DFT results

RPBE run on CoNiO2 [R-3m] finished: density of states N(E) averaged over approximately EF ± 0.2 eV = 0.720 states/eV per atom, mean Fermi speed = 1.184 10⁵ m/s, spin polarization near EF = -99.93 %, largest local spin magnetic moment μ_spin = 2.443 μB
DFT (LDA) run on K2Se3 [Cmc21], -3% biaxial strain in the (010) plane, other dimensions held (remark: without LO-TO splitting) finished: top zone-centre optical mode = 239 cm^-1
DFT (PBEsol) run on Ge9C [R3m] finished: ρ = 5.352 g/cm^3, mean nearest-neighbour (NN) spacing = 2.313 Å, lattice parameter along the a axis = 3.876 Å, lattice parameter c = 47.62 Å, average nearest-neighbor distance at the 4-coordinate C site = 2.222 Å
MACE-MPA-0 (machine-learned potential) run on CuSbSe2O8 [Pm] finished: E_f = -0.84 eV atom⁻¹
DFT (PBE) run on MoN2Ti [P3m1] finished: density of states N(E) averaged over approximately EF ± 0.4 eV = 0.405 states/eV per atom
DFT (PBEsol) run on Ru9Rh [P-6m2], -1.2% biaxial strain in the (0001) plane finished: volume = 13.1 Å³/atom
DFT (PBE) run on BiClHf, ultrathin sheet, +1% equibiaxial in-plane strain finished: lowest optical-branch frequency at the BZ center (negative for an imaginary mode) = 35.32 cm^-1
LAK run on Ba2O6SnZr [P4/mmm], +2.4% isotropic strain within the (110) plane finished: elastic strain energy = 14.93 meV atom⁻¹, average in-plane stress (tensile positive) = 6.849 GPa
DFT (PBEsol) run on Ca2O6SnTi [I4/m] (remark: doubtful) finished: hole effective mass mh* harmonically averaged over directions = 2.133 m_0
PBE+D3(BJ) run on sphalerite SeZn, +2% isotropic strain within the (111) plane finished: volume = 23.2 Å³/atom [measured: unstrained SeZn (F-43m): volume = 22.55 Å³/atom (diffraction)]
rVV10 run on S4SnTi [P2/m], using the HfSnS4 cell parameters finished: density of states N(E) averaged over approximately EF ± 0.2 eV = 0.201 states/eV per atom
PET-OMat-S (machine-learned potential) run on Al7Sn [P4/mmm] finished: E_f = 0.07 eV atom⁻¹